| Compound | Symmetry | Functional | Volume [Å³ per atom] | experimental value |
|---|---|---|---|---|
| simple cubic selenium | Pm-3m | LDA | 21.1 | Se (P21/c): volume = 29.25 Å³/atom (150 K, diffraction) |
| cubic titanium carbide | - | GFN1-xTB (tight binding) | 9.8 | volume = 10.13 Å³/atom (diffraction) |